## chalcopyrite AgInSe2 (I-42d)
HSE06+D3 results
lattice constant a: 6.075 Å
lattice constant c: 11.679 Å
measured: a = 6.102, c = 11.69 Å (chalcopyrite, 298 K)

## MgZn2-type HfAl2
SCAN results
lattice constant a: 5.208 Å
lattice constant c: 8.642 Å
measured: a = 5.241, c = 8.674 Å (powder X-ray diffraction)